Computed values

Ca1 F4 Sr1 in P4/mmm, -2% biaxial strain parallel to (001); r2SCAN+D4; theoretical band gap 7.6 eV
Cu3 Mn3 Se8 in R-3m, parallel spins; GGA-PBEsol; largest spin moment on one atom 2.591 μB; density of states within about 0.4 eV of the Fermi level 0.579 states/eV per atom; spin polarisation near the Fermi level -10.41 %
Al2 C1 Mo6 in I4/mmm; GGA-PBEsol; density of states within about 0.2 eV of the Fermi level 0.819 states/eV per atom
W3Ag2Ni in P4/mmm; r²SCAN; elastic constant C33 295.6 GPa; elastic constant C44 110.6 GPa; Poisson's ratio (Hill average) 0.369; longitudinal speed of sound in a polycrystal 4.524 km/s; transverse speed of sound in a polycrystal 2.060 km/s; elastic Debye temperature 279.3 K
Cu1 F6 Sc1 in R-3m; GGA-PBEsol; magnetic moment 0.2 μB/atom
Cd1 Hg3 Te4 in Pmn21, -1.5% biaxial strain parallel to (001); r²SCAN; lattice constant a 9.148 Å; lattice constant b 7.913 Å; lattice constant c 7.711 Å; density 7.287 g/cm³; mean distance to the nearest neighbour 2.825 Å; shortest distance from Te to its first shell of neighbours 2.822 Å
Hf1 Li1 Rh1 Sn1 in F-43m; GGA-PBEsol; electron effective mass 2.54 m_e
S2 Se2 Sn1 Zr1 in P3m1; GLLB-SC; theoretical band gap 1.4 eV
Sc4 Sn1 Te3 in Pm-3m, at the lattice parameters of Sc4GeTe3; GAM; Poisson's ratio (Hill average) 0.323; longitudinal speed of sound in a polycrystal 4.201 km/s; transverse speed of sound in a polycrystal 2.150 km/s; elastic Debye temperature 245.2 K
C4H4FN3O in P21/c, at 4 GPa; r2SCAN+D3(BJ) (remark: doubtful); electron effective mass 3.21 m_e
MnGa4 in Im-3m, +1% biaxial strain in the (110) plane; LDA (remark: not the ground state); magnetic moment 0.1 μB/atom
Al1 Pt3 in Cmmm; r²SCAN; density of states within about 0.2 eV of the Fermi level 0.417 states/eV per atom; mean Fermi velocity 5.235 10⁵ m/s
Hf2MnS4 in C2/m; HSE; magnetic moment 0.6 μB/atom
Au3 Mn2 Pt3 in Pmmm; r²SCAN; bulk modulus 184 GPa
WMo4Ni in P3m1; SevenNet-0 (machine-learned potential) (remark: without LO-TO splitting); highest zone-center phonon 220 cm-1
Ti2MnRh2NiGa2 in P-4m2; PET-OMat-S (machine-learned potential); elastic constant C44 95.26 GPa; Poisson's ratio (Hill average) 0.329; longitudinal speed of sound in a polycrystal 5.679 km/s; transverse speed of sound in a polycrystal 2.869 km/s; elastic Debye temperature 401.6 K
Au4 Mg4 Pt1 in I4/mmm; vdW-DF3-opt2; density of states within about 0.2 eV of the Fermi level 0.335 states/eV per atom
O1 Se1 Zn2 in P-4m2; HISS; bulk modulus 100 GPa
Mg4La2AuAg in Amm2, +2.4% biaxial strain in the (010) plane; r²SCAN; lattice constant a 8.345 Å; lattice constant b 13.47 Å; lattice constant c 10.83 Å; density 5.568 g/cm³; mean distance to the nearest neighbour 2.914 Å; shortest distance from Ag to its first shell of neighbours 2.845 Å
Cl6 In2 Mn1 Pb1 in R-3; MACE-MPA-0 (machine-learned potential); volume 30 Å³/atom
Bi1 Ge1 K1 in P63mc; GGA-PBEsol; formation energy -0.2 eV/atom
As1 Na2 O4 Y1 in P2/m; GGA-PBEsol; transverse speed of sound in a polycrystal 3.571 km/s; elastic Debye temperature 503.7 K
Ta3Ag in Pm-3n; HSE; Poisson's ratio (Hill average) 0.461; longitudinal speed of sound in a polycrystal 3.743 km/s; transverse speed of sound in a polycrystal 1.003 km/s; elastic Debye temperature 130.6 K
B2 C1 Zr1 in R-3m; GGA-PBEsol; density of states within about 0.4 eV of the Fermi level 0.299 states/eV per atom; shear modulus (Hill average) 119.0 GPa; Young's modulus (Hill average) 301.6 GPa; elastic constant C11 522.9 GPa; elastic constant C12 143.7 GPa; elastic constant C13 73.68 GPa
Pb2 Si1 Sn3 in P3m1; r²SCAN; theoretical band gap 0.0 eV
Fe3AlInSi3 in P-1, +2% biaxial strain in the (001) plane, other dimensions held; GGA-PBEsol (remark: doubtful: two programs disagree under PBEsol); energy relative to the unstrained cell 12.14 meV/atom
CH3F2NOS in P-1, +2% equibiaxial strain in (100), other strain components zero; HSE06+D3; theoretical smallest direct gap 7.007 eV; energy relative to the unstrained cell -0.061 meV/atom; mean in-plane stress, positive in tension 0.374 GPa
Ca3SiO in Imma; MACE-MPA-0+D3(BJ) (machine-learned potential); volume 21 Å³/atom [measured: Ca3SiO (Pnma): volume 20.98 Å³/atom (diffraction)]
Mo2 O8 Pb1 Sr1 in I-4, uniaxial strain ∥ [001]: -0.8%; r²SCAN; energy relative to the unstrained cell 0.306 meV/atom; uniaxial stress, positive in tension -0.617 GPa
Ge1 O4 Ti1 in I-4, -0.75% biaxial strain parallel to (001); rigid-ion Morse (force field) (remark: doubtful); volume 22 Å³/atom
monoclinic arsenic tritelluride, uniaxial strain ∥ [001]: +2%; rev-vdW-DF2; energy relative to the unstrained cell 1.251 meV/atom; uniaxial stress, positive in tension 0.727 GPa
36H-SiC in P3m1; GGA-PBEsol; theoretical smallest direct gap 2.835 eV [measured: SiC (cubic, F-43m): smallest direct gap 6.0 eV (300 K)]